DFT results

Sn2Te3 in P1
functional: HSE
calculated smallest valence-to-conduction band gap at the same k-point: 1.041 eV

TiV2Mn in Fm-3m
functional: GGA-PBEsol
electronic DOS in a window of about ±0.2 eV centered on the Fermi energy: 1.385 states/eV per atom
Fermi-surface average of vF: 3.656 10⁵ m/s
Voigt–Reuss–Hill shear modulus: 50.00 GPa
Young's modulus E in the Hill approximation: 138.3 GPa
elastic stiffness coefficient c11: 311.3 GPa
elastic stiffness coefficient c12: 139.8 GPa

RbNiO6I in P312, at 1.5 GPa
functional: HSE
a: 4.921 Å
lattice constant c: 6.348 Å
density: 4.578 g/cm3
mean nearest-neighbour (NN) spacing: 1.967 Å
minimum distance from Rb to its nearest neighbors: 2.826 Å
first-shell Rb bond distance (max.): 2.826 Å

Cs2NaMnH6 in P-3m1, parallel (FM) spin order
functional: GGA-PBEsol
max. atomic spin moment ms: 2.070 Bohr magnetons

Nb3MoCo3Al in P-6m2
functional: r²SCAN
cell volume per atom: 14.4 Å^3/atom

NbMoRuNi in F-43m
functional: RPA@PBEsol
remark: doubtful: it includes the strain energy of another functional's geometry
enthalpy of formation: 0.07 eV per atom

Ba2AgSbO6 in I4/m
functional: HSE
electron effective mass m*: 3.97 m_0

Mn2Co3Pt4Ni3 in P2/m, biaxial ε∥ = +4.5%, (001) plane
functional: MGGAC
magnetization M: 1.46 μB per atom

NbPtS2TeSe in P1
functional: BEEF-vdW
electronic DOS in a window of about ±0.4 eV centered on the Fermi energy: 0.523 states/eV per atom

Pd6AlSn in Amm2
functional: PET-OMat-S (machine-learned potential)
enthalpy of formation: -0.57 eV per atom

La3Ru2Ga3 in C2/m
functional: GGA-PBEsol
compression modulus: 73 GPa

Zr4B3C in Pm-3m
functional: MS2
electronic DOS in a window of about ±0.2 eV centered on the Fermi energy: 0.490 states/eV per atom

AuPb in P63/mmc, on the lattice of AuSn
functional: HSE
compression modulus: 111 GPa

V2RhPd in P4/mmm
functional: HSE
enthalpy of formation: -0.37 eV per atom

TaSe2 in Fmm2, +2% biaxial strain in the (010) plane
functional: optB88-vdW
cell volume per atom: 24.0 Å^3/atom
experiment: unstrained TaSe2 (P63/mmc): volume 21.58 Å³/atom (diffraction)

Rb2LiNiF6 in Fm-3m, no spin
functional: r2SCAN-L
remark: doubtful: it includes the strain energy of another functional's geometry
energy with respect to the ferromagnetically initialized state: 374.8 meV per Ni atom

TeS in P1, at 1 GPa
functional: PET-OMAD-S (machine-learned potential)
cell volume per atom: 25.0 Å^3/atom

FeCo5Ge3 in P63/mcm
functional: r²SCAN
calculated bandgap energy: 0.00 eV

Ba2TiSnO6 in P4/mmm, P4/mmm order with 33% unlike pairs
functional: revTPSS
remark: doubtful: it includes the strain energy of another functional's geometry
energy relative to the Fm-3m ordering: 11.00 meV atom⁻¹

Cu2CdGeTe4 in Ama2
functional: MACE-MPA-0 (machine-learned potential)
compression modulus: 38 GPa

Ga5NPAs3 in Cm, at 6 GPa
functional: GFN1-xTB (tight binding)
cell volume per atom: 19.4 Å^3/atom

Zr4HfCrN6 in C2/m
functional: PET-OMat-S (machine-learned potential)
compression modulus: 157 GPa

C15 CaPt2
functional: r2SCAN+rVV10
electronic DOS in a window of about ±0.2 eV centered on the Fermi energy: 0.666 states/eV per atom

Fe2Pt3Pd2 in C2/m, parallel (FM) spin order
functional: r²SCAN
magnetization M: 1.14 μB per atom

RbKNaAgF6 in F-43m
functional: SOGGA
cell volume per atom: 15.7 Å^3/atom

YTaO4 in P-4m2
functional: GGA-PBEsol
cell volume per atom: 11.2 Å^3/atom
experiment: YTaO4 (P2/c): volume 12.22 Å³/atom (diffraction)

ZrSnSSe3, ultrathin sheet, +1% in-plane uniaxial strain perpendicular to the shortest lattice vector
functional: LDA
energy relative to the unstrained structure: 0.613 meV atom⁻¹
uniaxial stress as force per unit width (positive for tension): 0.528 N/m

FeAu2In in Pmmm, +3% uniaxial strain along [100]
functional: vdW-DF-C09
electronic DOS in a window of about ±0.4 eV centered on the Fermi energy: 0.764 states/eV per atom
max. atomic spin moment ms: 2.631 Bohr magnetons

In3Ga4SbAs6 in Cm
functional: r²SCAN
cell volume per atom: 25.9 Å^3/atom

Sc3Ni2Cu in P-3m1, biaxial ε∥ = -1.6%, (0001) plane
functional: HSE
calculated bandgap energy: 0.00 eV

Nb4Ru5Al in P4/mmm
functional: PET-OMat-S (machine-learned potential)
cell volume per atom: 15.6 Å^3/atom

B19 MoRh in Pmma
functional: AM05
calculated bandgap energy: 0.00 eV
experiment: MoRh (phase not stated): band gap 0 eV (a metal, no gap)